formula, space group, case, lab value, theory, remark, result
GdNi5, P6/mmm, -, -, GGA-PBEsol, -, density of states within about 0.4 eV of the Fermi level 1.226 states/eV per atom; spin polarisation near the Fermi level -18.64 %; largest spin moment on one atom 6.869 μB
Ta2O5, Cmmm, "(010) surface, 19.5 Å film", "bulk Ta2O5 (Amm2): band gap 4.0 eV (powder, diffuse reflectance)", BLYP, -, computed band gap 0.9 eV
Ag3NbTeS3, R3m, -, -, GGA-PBEsol, -, static permittivity 6
Si3C, Imm2, "boron substituting for silicon (B(Si)) (site 1 of 3), x_B = 8.33%", -, GGA-PBEsol, -, density of states within about 0.4 eV of the Fermi level 0.118 states/eV per atom
KLaTiO4(100) surface, P4/nmm, 5.7 Å slab, bulk KLaTiO4 (P4/nmm): band gap 4.09 eV (powder), HSE, -, computed smallest direct gap 4.047 eV
HgZn2SeTe2(100) surface, Imm2, 6.4 Å slab, -, GGA-PBE, -, computed band gap 1.3 eV
Ni3In2Bi2(001) surface, C2/m, 10.4 Å slab, -, GGA-PBE, -, mean distance to the nearest neighbour 2.605 Å; distance between the film's outermost nuclei 8.915 Å; shortest distance between two atoms 2.491 Å
ordered BaHf0.5Zr0.5O3, P4/mmm, "niobium substituting for hafnium (Nb(Hf)), sublattice concentration 1/4", -, r2SCAN+rVV10, doubtful: it includes the strain energy of another functional's geometry, substitution energy 3.2 eV
Nb5CN4, I4/m, "(001) surface, 8.8 Å film", -, PET-OMat-S (machine-learned potential), -, surface energy 1.0 J/m2
In2GaSb3(100) surface, I-4m2, 4.6 Å slab, -, GGA-PBE, -, electron affinity 4.0 eV
WMoTe4, Pmn21, "sheet, 2 layers", -, DFT-LDA, -, density of states within about 0.2 eV of the Fermi level 0.244 states/eV per atom
CuGa2SiN4(11-20) surface, P-6m2, 4.8 Å slab, -, GGA-PBE, doubtful: it includes the strain energy of another functional's geometry, surface energy 1.6 J/m2